First-principles data

Calculations on zinc-blende ZnSe in F-43m with SCAN yield a cell volume per atom of 22.4 Å3/atom. In experiments on ZnSe (F-43m), the volume is 22.76 Å³/atom (diffraction). Calculations on La₂Al₃Ga intermetallic in Pmm2 with DFT-PBEsol yield a cell volume per atom of 24.2 Å3/atom. Calculations on SrCaSb₄ (strontium calcium antimonide) in P-1 (-1% biaxial strain in the (001) plane) with PET-OMat-S (machine-learned potential) yield a cell volume per atom of 30.6 Å3/atom. Calculations on Ba2CdH6 in Fm-3m with r2SCAN+D3(BJ) yield a cell volume per atom of 14.8 Å3/atom. Calculations on ZrNi₂Cd₃ intermetallic in P6/mmm with DFT (LDA) yield a cell volume per atom of 16.9 Å3/atom. With hybrid DFT (HSE06), we obtain for Hf2MoAu in P4/mmm a cell volume per atom of 18.8 Å3/atom. Calculations on Al₇PAs₅Sb in R3m with DFT-PBEsol yield a cell volume per atom of 23.3 Å3/atom. Calculations on K3In2Br5 in I4/mmm with mBEEF yield a cell volume per atom of 37.4 Å3/atom. With DFT (r2SCAN), we obtain for Na₃VH₆ (sodium vanadium hydride) in R-3 a cell volume per atom of 11.7 Å3/atom. Calculations on Ca₂GaIO₆ in R3 with DFT-PBEsol yield a cell volume per atom of 14.5 Å3/atom. Calculations on Mg₂SeS in P3m1 (1 + 1 superlattice) with DFT-PBEsol yield a cell volume per atom of 24.3 Å3/atom. With rigid-ion Morse (force field), we obtain for Mg₄ZnO₅ (magnesium zinc oxide) in R-3m (at 12 GPa) a cell volume per atom of 8.9 Å3/atom. With r2SCAN+SOC, we obtain for AgTl4AlSe8 in P-42m a cell volume per atom of 29.4 Å3/atom. Calculations on MgPbSSe in C2/m with hybrid DFT (HSE06) yield a cell volume per atom of 23.4 Å3/atom. Calculations on LiYTe2 in I41/amd with DFT (LDA) yield a cell volume per atom of 26.7 Å3/atom. Calculations on TiMoIr₃Co₃ intermetallic in P-4m2 with DFT (r2SCAN) yield a cell volume per atom of 12.9 Å3/atom.